{"compound": "Ag5AuO4 (silver gold oxide)", "space_group": "No. 12", "method": "DFT (PBEsol)", "average volume per atom [Å3/atom]": 16.0}
{"compound": "TiVAs", "space_group": "P4/nmm", "method": "r2SCAN+D3(BJ)+SOC", "average volume per atom [Å3/atom]": 14.5}
{"compound": "ordered PbS0.25Se0.5Te0.25", "space_group": "No. 12", "method": "PET-MAD-S 1.6 (machine-learned potential)", "average volume per atom [Å3/atom]": 30.2}
{"compound": "ordered MnP0.25Sb0.625As0.125", "space_group": "No. 8", "method": "MACE-MPA-0 (machine-learned potential)", "remark": "doubtful", "average volume per atom [Å3/atom]": 17.7}
{"compound": "EuFeO3 (europium iron oxide)", "space_group": "No. 62", "experiment": "volume = 11.57 Å³/atom (diffraction)", "method": "DFT (PBEsol)", "remark": "not the ground state", "average volume per atom [Å3/atom]": 10.7}
{"compound": "L21 FeCo2Ga", "experiment": "volume = 11.80 Å³/atom (diffraction)", "method": "MACE-MPA-0 (machine-learned potential)", "average volume per atom [Å3/atom]": 11.8}
{"compound": "BaAs3 (barium arsenide)", "space_group": "No. 12", "method": "mBEEF", "average volume per atom [Å3/atom]": 29.0}
{"compound": "BaCaSi (barium calcium silicide)", "space_group": "No. 62", "method": "DFT (PBEsol)", "average volume per atom [Å3/atom]": 31.7}
{"compound": "BaSrTe2", "space_group": "R-3m", "method": "PET-OMat-S (machine-learned potential)", "average volume per atom [Å3/atom]": 41.2}
{"compound": "W2Co2NiRh intermetallic", "space_group": "No. 5", "method": "SevenNet-l3i5 (machine-learned potential)", "average volume per atom [Å3/atom]": 13.1}
{"compound": "Au9Sn intermetallic", "space_group": "No. 12", "method": "DFT (PBEsol)", "average volume per atom [Å3/atom]": 17.6}
{"compound": "AuN2Se", "space_group": "P-1", "method": "rev-vdW-DF2", "average volume per atom [Å3/atom]": 23.8}